monoclinic V2NbTaO10 [Pm], -0.5% (100) biaxial strain
functional: PBE
effective mass of electrons: 1.37 m_e

monoclinic Ga4As3P [Cm]
functional: HSE06@PBE
computed minimum vertical band gap: 1.505 eV
measured: Ga4As3P (alloy, F-43m): band gap 1.72 eV (film, photoluminescence)

HfNbTi2Si4 [Pmmm]
functional: PBE
DOS within ~0.2 eV of E_F: 0.548 states/eV per atom

rhombohedral GaInS2 [R3m]
functional: PET-MAD-S 1.6+D3(BJ) (machine-learned potential)
bulk modulus: 35 GPa

orthorhombic Al3P2As [Pmm2], applied [001]–[100] shear of +2.4%
functional: PBE
average nearest-neighbor distance: 2.395 Å
minimum first-shell coordination distance d_min of P: 2.380 Å
first-shell P bond distance (max.): 2.413 Å

hexagonal Y5Si3B [P6_3/mcm]
functional: r²SCAN
computed band gap: 0.0 eV

orthorhombic PtRhO4 [Pmmm]
functional: r²SCAN
DOS within ~0.4 eV of E_F: 0.512 states/eV per atom

orthorhombic Hf2LaNaO6 [Amm2], under an applied pressure of 2 GPa
functional: MACE-MPA-0 (machine-learned potential)
mean atomic volume: 14 Å³ per atom